[DFT (r2SCAN)] Ti₃Ir₃Al₂ (space group R3m): formation energy = -0.96 eV per atom
[hybrid DFT (HSE06)] CaZnSiO₄·H₂O (space group Cc): computed least direct gap = 5.60 eV
[B3LYP] Ga₃₂O₄₇Se (space group C2): formation energy = -1.87 eV per atom
[r2SCAN+rVV10] CaGaN (space group P4/nmm): shear modulus = 60 GPa, Young's modulus = 146 GPa
[hybrid DFT (HSE06)] Sr₂H₂Te (space group P-3m1): computed least direct gap = 2.90 eV, density = 3.99 g/cm³, energy above competing phases = 71 meV/atom
[DFT (r2SCAN)] Fe8Al (space group R-3), (10-11) surface: surface energy = 2.50 J/m²
[RPBE] Y₃Al (space group Pm-3m), (100) facet: adsorption energy of H by RPBE = -1.03 eV, adsorption energy of N by RPBE = -2.93 eV, adsorption energy of H less that of N by RPBE = 1.898 eV
[DFT (r2SCAN)] Ta₃MoCo₂ (space group Fmm2), (001) facet, spin-restricted: surface energy = 3.01 J/m²
[DFT (r2SCAN)] Sc₃NiSn₂ (space group Pnma): bulk modulus = 81 GPa
[DFT (r2SCAN)] Y₂CdS₄ thiospinel: formation energy = -1.95 eV per atom
[DFT (r2SCAN)] SrMg₂Ga₂N₄ (space group Cm), (40-1) facet: surface energy = 1.20 J/m²
[r2SCAN+rVV10] La₁₀Sn₄O₃ (space group I4/mmm): net magnetic moment = 0.00 μB per atom
[DFT (r2SCAN)] MgNiSi₃ (space group Cmmm): volume = 15.3 Å³ per atom
[r2SCAN+rVV10] Sr₃In₃Al (space group C2/m): bulk modulus = 36 GPa
[DFT (r2SCAN)] half-Heusler ZrNiSn (space group F-43m), (331) surface, no spin (remark: may be polar): surface energy = 2.08 J/m²
[RPBE] MoZn₃ (space group Pm-3m), (111) facet: adsorption energy of H by RPBE = -0.52 eV, adsorption energy of OH by RPBE = -0.46 eV, adsorption energy of H less that of OH by RPBE = -0.06 eV
[r2SCAN+U] CaNi₈Co₃(PO₄)₈ (space group P1) (remark: the magnetic order is undecided): largest atomic moment = 2.62 μB, magnetisation = 0.14 T, lead of parallel spins over the best other order = -4 meV per magnetic atom
[DFT (r2SCAN)] SrSc₂S₄ (space group Pnma): electrons' distance to the next band at their edge = 0.47 eV, holes' least distance to the next band, among the states near their edge = 0.08 eV, hole mass in the lightest direction = 0.39 mₑ, hole mass in the heaviest direction = 2.35 mₑ, distance from the holes' edge to the other spin's = 0.00 eV, holes' distance to the next band at their edge = 0.17 eV
[DFT (r2SCAN)] Y₂Ni₂In (space group P4/mbm), (211) facet, slab: large: adsorption energy of O by r2SCAN = -2.159 eV
[r2SCAN+rVV10] Fe₈Co (space group I4/mmm): density = 8.09 g/cm³, energy above competing phases = 2 meV/atom, cohesive energy = 4.99 eV/atom, states at Fermi level = 0.69 per eV per atom
[hybrid DFT (HSE06)] Y6WO12 (space group R-3): computed band gap = 4.70 eV
[r2SCAN+rVV10] CaPbTe2 (space group I41/amd), (001) surface: surface energy = 0.39 J/m²
[DFT (r2SCAN)] monoclinic indium vanadate (space group C2/m), (110) facet: surface energy = 0.46 J/m²
[r2SCAN+rVV10] Ba₃Sn₂ (space group R-3), (11-20) facet: surface energy = 0.58 J/m²
[r2SCAN+rVV10] Cu₁₅Hg₈ReSi₈Te₂₄S₈ (space group P1): shear modulus = 22 GPa, Young's modulus = 59 GPa
[DFT (r2SCAN)] ZrTaP (space group Pnma), (210) surface: adsorption energy of H by r2SCAN = -1.23 eV, adsorption energy of OH by r2SCAN = -2.057 eV, adsorption energy of H less that of OH by r2SCAN = 0.82 eV
[DFT (r2SCAN)] TaV₂W₂Si₁₀ (space group C2): density = 7.79 g/cm³, energy above competing phases = 27 meV/atom, cohesive energy = 5.70 eV/atom, states at Fermi level = 0.31 per eV per atom
[DFT (r2SCAN)] RbAg₅Se₃ (space group P4/nbm): density = 6.94 g/cm³, energy above competing phases = 7 meV/atom, cohesive energy = 2.91 eV/atom, states at Fermi level = 0.06 per eV per atom
[DFT (r2SCAN)] La₄WSi₅O₁₈ (space group P1): net magnetic moment = 0.00 μB per atom
[DFT (r2SCAN)] Cu₈Au₂Si (space group C2/m), (112) facet: work function = 4.92 eV
[DFT (r2SCAN)] Sc₃SnO (space group P4/mbm): density = 5.07 g/cm³, energy above competing phases = 61 meV/atom, cohesive energy = 5.27 eV/atom, states at Fermi level = 0.60 per eV per atom
[DFT (r2SCAN)] KBiO2 (space group C2/c): volume = 19.1 Å³ per atom [expt.: volume = 18.92 Å³/atom (diffraction)]